DFT results

MACE-MPA-0 (machine-learned potential) gives tetragonal ordered Sc₀.₅Al₀.₅N (P4/mmm) ((110) biaxial strain, ε = -1.6%) an E_strain of 7.178 meV/atom and a half-trace of the in-plane stress tensor (compression negative) of -7.281 GPa.

r2SCANh predicts that tetragonal ZrGeO₄ (P-4m2) has a calculated VBM–CBM gap of 2.2 eV.

DFT-PBEsol predicts that an atomically thin sheet of CdCl₂ has an ionization potential (IP) of 7.9 eV.

RPBE gives an atomically thin sheet of SnSeTe an electronic DOS in a window of about ±0.2 eV centered on the Fermi energy of 0.817 states/eV per atom.

HSE06@PBE predicts that tetragonal ordered AlP₀.₈As₀.₂ (I-4) has a calculated Eg^dir of 2.681 eV.

PBE0@PBE gives orthorhombic Li₄PbO₄ (Cmcm) a calculated Eg^dir of 3.713 eV.

DFT-r2SCAN predicts that TiW (Pm-3m) (+1.2% uniaxial strain along [111]) has a cell volume per atom of 16 Å³/atom.

rSCAN predicts that rhombohedral ordered PbZr₀.₅Ti₀.₅O₃ (R3m) (remark: doubtful: it includes the strain energy of another functional's geometry) has an energy relative to the P4/mmm phase of -42.95 meV/atom.

DFT-PBEsol predicts that rhombohedral Mg₄Zn₃O₇ (R-3m) has a cell volume per atom of 10 Å³/atom.

DFT-r2SCAN gives orthorhombic Ga₂YN₃ (Immm) (remark: doubtful) a direction-averaged hole mass mh (harmonic mean) of 0.629 mₑ.

HSEsol predicts that hexagonal MnSe (P6₃/mmc) has a calculated Eg^dir of 2.319 eV and a maximum atom-resolved spin moment of 4.325 μB. As measured, MnSe (F-43m) has a band gap of 3.4 eV (film).

DFT-PBEsol gives orthorhombic Bi₂MoO₆ (Cmce) (at 8 GPa) a cell volume per atom of 12 Å³/atom. In the lab, Bi2MoO6 (Pca21) at ambient pressure shows a volume of 13.59 Å³/atom (diffraction).

DFT-PBE predicts that Ca2Ag3Ga3 (Pm) (+3% biaxial strain in the (010) plane) has a cell volume per atom of 22 Å³/atom.

DFT-PBE predicts that hexagonal CaMg₄Ta (P-6m2) has a formation energy per atom of 0.3 eV/atom.

DFT-PBEsol gives Ag2PbGeS4 (Ama2) a formation energy per atom of -0.2 eV/atom. When Ag2PbGeS4 (phase not stated) is measured, the formation enthalpy is -303.6 kJ/mol (298 K, saturated solid solution based on the compound, extrapolated from 240-290 C, EMF).

MACE-MPA-0 (machine-learned potential) gives orthorhombic ZnB₄Ge (Pmmm) a formation energy per atom of 0.4 eV/atom.